crystal, symmetry, functional, average volume per atom [Å³ per atom], experiment
Ba2Pt, R-3m, r2SCAN, 46, -
CuMg14CdO16, Pmmm, r2SCAN+U, 10, -
beta-Ca3Al2N4, -, r2SCAN, 13, "volume 13.42 Å³/atom (293 K, diffraction)"
bixbyite-type Pm2O3, -, r2SCAN+rVV10, 17, -